Crystal, Symmetry, Case, Functional, Remark, Result, experiment
PtOsCaSi2, "I-4m2, tetragonal", -, MS1, -, ΔHf -0.67 eV/atom, -
Pt2PdFe, "P4/mmm, tetragonal", +1.5% strain applied along the [110] axis, PET-OMat-S (machine-learned potential), -, strain-induced change in total energy 2.165 meV atom⁻¹; uniaxial stress (tension positive) 3.006 GPa, -
VNbSc2O7, "Cm, monoclinic", -, SOGGA, doubtful, mh* (harmonic average over directions) 2.070 m0, -
CaCd3ZnTe5, R3m, -, PBEsol, doubtful, one-third of the trace of the high-frequency dielectric tensor 7.883; mean long-wavelength refractive index 2.808, -
Au3Pt2, "R-3m, rhombohedral", under biaxial strain of +2% in the (0001) plane, OFR2, doubtful, strain-induced change in total energy 9.888 meV atom⁻¹, -
ZrSn2S5Se, P3m1, -1.6% biaxial strain in the (0001) plane, r2SCAN+D3(BJ), -, V/N 22.9 Å3/atom, -
Hg4S3Se, Pmm2, -, r2SCAN, -, density 7.548 g/cm3; mean NN distance 2.579 Å; a 4.234 Å; lattice parameter b 8.479 Å; cell length c 5.990 Å; mean bond length between the Hg site and its 4 nearest neighbours 2.595 Å, -
AuAg2RbS2, "C2/m, monoclinic", +1.6% biaxial (010) strain at constant perpendicular cell length, r2SCAN+rVV10, -, calculated band gap 1.86 eV, -
SrLi2SiTe4, I-42m, +1.6% biaxial strain in the (001) plane, HSE06, -, strain along the (001) plane normal -1.750 %, -
mercuric telluride, "F-43m, cubic", under biaxial strain of +2.4% in the (001) plane, PBEsol, -, strain-induced change in total energy 4.348 meV atom⁻¹; average in-plane stress (tensile positive) 0.851 GPa, -
PtCu, "P4/mmm, tetragonal", -, PBEsol, -, lowest Γ-point phonon frequency excluding acoustic modes (imaginary reported as negative) 172.1 1/cm, -
NaBiHf2O6, Imm2, -1% uniaxial strain along [001], evGW0@PBEsol, -, calculated Eg (direct) 4.596 eV, -
AuInSn, Ima2, -, vdW-DF-C09, -, calculated band gap 0.00 eV, -
ordered Ga0.2Al0.8As, "I-4, tetragonal", -, HSE06, -, calculated band gap 2.11 eV, -
MgNaAsO4, "I-4, tetragonal", 20 GPa, r2SCAN, -, total (electronic + ionic) dielectric constant 5.2, -
GaAl4Sb4As, "Imm2, orthorhombic", -, PET-MAD-S 1.6 (machine-learned potential), -, K0 54 GPa, -
BeSiB, "F-43m, cubic", fixed BeAlB cell, LDA, -, D(E) averaged from about 0.2 eV below to about 0.2 eV above EF 0.375 states/eV per atom; average electron speed at the Fermi level 9.375 10⁵ m/s, -
33R-SiC, R3m, +3% biaxial strain in the (0001) plane, PBEsol, without LO-TO splitting, highest optical phonon frequency at Γ 917 1/cm, "unstrained SiC (3C (zinc blende), F-43m): highest zone-centre phonon = 797.5 cm⁻¹ (292 K, FTIR reflectance)"
AuInS2, P-4m2, -, LDA, -, lowest Γ-point phonon frequency excluding acoustic modes (imaginary reported as negative) -27.13 1/cm, -
SnTiSc2O7, "Cm, monoclinic", -, r2SCAN, -, mean bond length between the Ti site and its 4 nearest neighbours 1.839 Å, -
Bi2Ba2O2Te3, "C2/m, monoclinic", -, r2SCAN+D3(BJ), -, mh* (harmonic average over directions) 0.338 m0, -
SnOsMn2, "F-43m, cubic", -, r2SCAN, -, V/N 15.8 Å3/atom, -
Zn4CdBeS2TeSe3, "P1, triclinic", -, r2SCAN, -, total (electronic + ionic) dielectric constant 9.6, -
Co4Ca2B4ON, "Cmmm, orthorhombic", -, HSE06, -, K0 200 GPa, -